Calculated properties

formula; symmetry; case; lab value; theory; remark; result
Ba4As2O; #107; -; -; DFT-HSE06; -; calculated smallest direct gap 1.298 eV
CuPS; #62; S_{P}^{0} center, 24-site supercell; -; mTASK; -; density of states within about 0.4 eV of the Fermi level 0.077 states/eV per atom
(11-20) Ga2MnMo3C2 surface; #156; 4.5-Å-thick slab; -; DFT-PBEsol; -; "density of states within about 0.2 eV of the Fermi level 0.734 states/eV per atom; spin polarisation near the Fermi level -12.38 %; largest spin moment on one atom 2.527 μB"
MgCd3SSe3; Pm; -; -; DFT-HSE06; doubtful: it includes the strain energy of another functional's geometry; formation energy -0.92 eV per atom
CdIn4Sb4S; R3m; (11-20) surface, 4.5 Å film; -; SG4; -; calculated smallest direct gap 1.472 eV
SrSi2-type BaSi2; -; Zn_{Si} center, 1/32 substitution; -; r2SCAN+rVV10; -; calculated gap between filled and empty levels 0.192 eV
ZrSnS2Se2; P-1; Ga substituting for Sn, 1 in 4; -; rVV10; -; substitution energy 0.32 eV
CuLaBaS3; #62; -; -; DFT-HSE06; -; "calculated widest gap near the Fermi level 1.945 eV; calculated gap between filled and empty levels 1.945 eV"
ordered Sc0.4Al0.6N; #44; v_{N}^{0} center (next to 3 Al and 1 Sc), 50 atoms per supercell, pure elements as reference; -; DFT-r2SCAN; -; formation energy 5.05 eV
TiMnSb; P4/nmm; -; -; GAM; -; volume 17.0 Å³ per atom
CdZn6S7; C2; neutral S vacancy (site 1 of 4), 28-atom cell, from the pure elements; -; DFT-r2SCAN; -; formation energy 3.52 eV
CsLi2H3O3; P21/m; P substituting for O (site 2 of 3), 16.7% P; -; DD-RSH-CAM; -; "calculated gap between filled and empty levels 3.481 eV; net spin moment of the cell 1 μB; largest spin moment on one atom 0.115 μB"
paratellurite (TeO2); -; Mo_{Te} center, with 25% molybdenum; undoped TeO2 (α, P41212): optical gap 3.75 eV; PBEsol+SOC; doubtful; calculated widest gap near the Fermi level 0.878 eV
V2W3N5; P-6m2; Ti substituting for V, 1 in 8; -; r2SCAN+D3(BJ); doubtful: the cells may differ in a second way, such as a distortion that only some of them made, so their differences needn't come from the stated change; substitution energy -1.27 eV
Al5B20C2N23; #1; widely separated impurity pair; -; MS-PBEl; doubtful: it includes the strain energy of another functional's geometry; interaction energy of the pair (negative for attraction) -0.163 eV
MnAsSe4; #12; freestanding sheet, 1-layer slab; -; DFT (LDA); -; work function 5.70 eV
InSrClBr2; #11; -; -; HISS; -; "calculated widest gap near the Fermi level 3.977 eV; calculated gap between filled and empty levels 3.977 eV"
hcp Co; -; -; ordered moment 1.71 μB (powder, for Co); DFT (LDA); -; "density of states within about 0.4 eV of the Fermi level 1.187 states/eV per atom; spin polarisation near the Fermi level -29.83 %; largest spin moment on one atom 1.548 μB"
(010) IrTi2Si2 surface; #12; 3.9-Å-thick slab; -; r2SCAN+SOC; doubtful: it includes the strain energy of another functional's geometry; surface energy 2.29 J/m²
(11-20) AsTe2 surface; #164; 14.5-Å-thick slab; -; DFT-PBEsol; -; "mean distance to the nearest neighbour 2.802 Å; distance between the film's outermost nuclei 12.41 Å; shortest distance between two atoms 2.652 Å"
AuI; #12; -; -; rVV10; -; calculated band gap 1.04 eV
In3Zn4La2Mg; #21; Cd_{In} center (4-fold site), 1/9 substitution; -; optB88-vdW; doubtful: it includes the strain energy of another functional's geometry; substitution energy 0.30 eV
(11-20) BiKTe2 surface; #166; 9.0-Å-thick slab; -; HSE12; -; electron affinity 2.86 eV
V3Ti5C4; #8; Va_{Ti}^{0} center (site 2 of 5), 36 atoms per supercell, pure elements as reference; -; DFT-PBEsol; -; formation energy 5.05 eV